Hf2ReCo3 intermetallic (#194) by r2SCAN -> mean atomic volume 14 Å3/atom
Cd4TeSeS2 (#121) by r2SCAN+rVV10 -> mean atomic volume 28 Å3/atom
Ca2GaGeN (#11) by r2SCAN -> mean atomic volume 20 Å3/atom
bismuth cobalt oxide (BiCo2O6) (#162) by r2SCAN+U -> mean atomic volume 10 Å3/atom
Fe5Si (P-3m1) by r2SCAN -> mean atomic volume 11 Å3/atom
CaLaPt8B2 (P6/mmm) by r2SCAN -> mean atomic volume 16 Å3/atom
La3Co2Ga3 intermetallic (#12) by PBEsol -> mean atomic volume 21 Å3/atom
titanium sulfide (Ti3S4) (#12) by r2SCAN -> mean atomic volume 17 Å3/atom
Sc2GeSe (#141) by r2SCAN -> mean atomic volume 21 Å3/atom
Bi2GeO5 (#36) by r2SCAN+rVV10 -> mean atomic volume 14 Å3/atom; vs experiment: volume = 14.46 Å³/atom (diffraction)
Ag2CdSnSe3S (Cm) by r2SCAN+rVV10 -> mean atomic volume 27 Å3/atom
nickel boride (Ni3B) (#62) by r2SCAN -> mean atomic volume 9 Å3/atom; vs experiment: volume = 9.48 Å³/atom (293 K, diffraction)
1T-VSe2 by r2SCAN+rVV10 -> mean atomic volume 21 Å3/atom
yttrium ruthenium germanide (Y3RuGe2) (#62) by r2SCAN -> mean atomic volume 23 Å3/atom
EuAl (Pmmn) by r2SCAN -> mean atomic volume 27 Å3/atom
B5H9 (I4mm) by r2SCAN -> mean atomic volume 10 Å3/atom; vs experiment: volume = 9.85 Å³/atom (diffraction)
lead yttrium fluoride (PbY2F8) (#12) by r2SCAN -> mean atomic volume 13 Å3/atom
magnesium tantalum nitride (MgTa2N3) (#193) by r2SCAN -> mean atomic volume 10 Å3/atom
Ge5Te6 (C2/m), no spin by r2SCAN+D4 -> mean atomic volume 27 Å3/atom
sarcopside-type Ni3(PO4)2 by r2SCAN+U -> mean atomic volume 11 Å3/atom; vs experiment: volume = 10.65 Å³/atom (diffraction)
lanthanum copper phosphide (La2Cu6P5) (#139) by r2SCAN -> mean atomic volume 16 Å3/atom
K2CaBr4 (Pbam) by r2SCAN -> mean atomic volume 35 Å3/atom
chalcopyrite CaGeN2 by r2SCAN -> mean atomic volume 13 Å3/atom
YAG (Y3Al5O12) by r2SCAN -> mean atomic volume 11 Å3/atom; vs experiment: volume = 10.80 Å³/atom (293 K, diffraction)
CuGaSiSe4 (#82) by r2SCAN+rVV10 -> mean atomic volume 23 Å3/atom
AgAl(SO4)2 (#12) by r2SCAN+rVV10 -> mean atomic volume 12 Å3/atom
L10 MgIn by r2SCAN -> mean atomic volume 23 Å3/atom; vs experiment: volume = 23.03 Å³/atom (diffraction)
BeB2C2 (#59) by r2SCAN -> mean atomic volume 8 Å3/atom
La2MnSb4 (P-4m2) by r2SCAN -> mean atomic volume 30 Å3/atom
Ti4O3N (#221) by r2SCAN -> mean atomic volume 10 Å3/atom
Na2GeO3 (#36) by r2SCAN -> mean atomic volume 14 Å3/atom; vs experiment: volume = 13.78 Å³/atom (diffraction)
MnPd4 intermetallic (#87) by r2SCAN -> mean atomic volume 15 Å3/atom